According to PET-OMAD-S (machine-learned potential), AuHg in P63/mmc (remark: without LO-TO splitting) has a top optical phonon of 169 cm⁻¹.

At the PBE level, titanium orthosilicate in F-43m (remark: without LO-TO splitting) shows a top optical phonon of 1053 cm⁻¹.

According to MACE-MPA-0 (machine-learned potential), GaO3Sc in Pm-3m (remark: without LO-TO splitting) has a top optical phonon of 577 cm⁻¹.

At the Stillinger-Weber (force field) level, zinc-blende ZnSe (under biaxial strain of -3% in the (001) plane) (remark: without LO-TO splitting) shows a top optical phonon of 348 cm⁻¹. In experiments on unstrained ZnSe (zinc blende, F-43m), the highest zone-centre phonon is 205 cm⁻¹ (powder, 300 K, Raman scattering).

At the PET-OMat-S (machine-learned potential) level, AlMoRu2 in Fm-3m (remark: without LO-TO splitting) shows a top optical phonon of 300 cm⁻¹.

According to PET-OMat-S+D3(BJ) (machine-learned potential), 1T-HfSe2 in P-3m1 (-3% biaxial strain in the (0001) plane) (remark: without LO-TO splitting) has a top optical phonon of 232 cm⁻¹.

At the LDA level, Ga3P2As in P3m1 (remark: without LO-TO splitting) shows a top optical phonon of 376 cm⁻¹.

At the rigid-ion Morse (force field) level, GeO8SiSn2 in C2/m (remark: without LO-TO splitting) shows a top optical phonon of 929 cm⁻¹.

At the Stillinger-Weber (force field) level, a two-dimensional (2D) nanosheet of MoS2Se2W (under an in-plane biaxial strain of +0.8%) (remark: without LO-TO splitting) shows a top optical phonon of 486 cm⁻¹.

At the MACE-MPA-0+D3(BJ) (machine-learned potential) level, yttrium indium oxide in R32 (remark: without LO-TO splitting) shows a top optical phonon of 571 cm⁻¹. Experimentally, YInO3 (P63cm) has a highest zone-centre phonon of 611 cm⁻¹ (powder, 295 K, Raman).

At the PBEsol level, Ga2GeMgN4 in Pmm2 (under biaxial strain of -1% in the (001) plane) (remark: without LO-TO splitting) shows a top optical phonon of 761 cm⁻¹.

According to PBE+D3, Sb2Se2Te in R-3m (+2% biaxial strain in the (0001) plane) (remark: without LO-TO splitting) has a top optical phonon of 182 cm⁻¹.